Calculated properties

[HSE06] tetragonal Na2MnGeS4 (I-4): calculated Eg = 3.4 eV
[HSE06] rhombohedral ordered Mg0.875Cd0.125O (R-3m), keeping the Mg7ZnO8 lattice: calculated minimum direct band gap = 4.408 eV
[PBEsol] tetragonal SbGaO2S (P4mm) (remark: without LO-TO splitting): top zone-centre optical mode = 525 cm-1
[PBEsol] zinc blende SiC, (110) biaxial strain, ε = +0.5%: min. optical phonon freq. at Γ (imag. as negative) = 774.9 cm-1
[PBEsol] rhombohedral SrThI6 (strontium thorium iodide) (R-3): static relative permittivity = 9
[HSE06] monoclinic Mn2CdHgS3Se (Pm) (remark: not the ground state): calculated Eg = 1.4 eV
[PET-OMat-S (machine-learned potential)] Pd2AgSn2 (P-3m1): cell volume per atom = 20 Å³ per atom
[PET-OMat-S (machine-learned potential)] cubic Ti-Ru-Ni-Al compound TiRuNiAl (F-43m), keeping the HfRuNiAl lattice: min. optical phonon freq. at Γ (imag. as negative) = 150.8 cm-1
[PBEsol] Au4InPd7 (P-43m): E_f = 0.3 eV per atom
[PBEsol] rhombohedral Ag-Sn compound AgSn2 (R-3m): E_f = 0.0 eV per atom
[HSE06] rhombohedral Sc2ZnSnO6 (scandium zinc tin oxide) (R3), uniaxial [0001] strain of -2%: calculated Eg = 4.9 eV
[PBEsol+DMFT] L12 NbIr3, uniaxial [110] strain of +2%: largest screened d-shell local moment in the paramagnetic phase = 0.054 μB, largest instantaneous d-shell magnetic moment = 1.691 μB, quasiparticle mass renormalization = 1.011
[r2SCAN] rhombohedral In2Ga3NAs4 (R3m), (0001) biaxial strain, ε = +1%: cell volume per atom = 23 Å³ per atom
[r2SCAN] rhombohedral Y-Pd-Au compound YPdAu4 (R3m) (remark: doubtful: the average over energy may be far from the value at the Fermi level itself, and can even change the other way): density of electronic states g(E) within roughly 0.2 eV on either side of the Fermi level = 0.473 states/eV per atom
[MACE-MPA-0 (machine-learned potential)] CuAl2-type Ta2Ni (I4/mcm): cell volume per atom = 16 Å³ per atom; vs experiment: volume = 15.69 Å³/atom (diffraction)
[r²SCAN+D3(BJ)] cubic Cs2NaZnF6 (cesium sodium zinc fluoride) (Fm-3m), pressurized to 4 GPa (remark: doubtful: the average over energy may be far from the value at the Fermi level itself, and can even change the other way): density of electronic states g(E) within roughly 0.2 eV on either side of the Fermi level = 0.885 states/eV per atom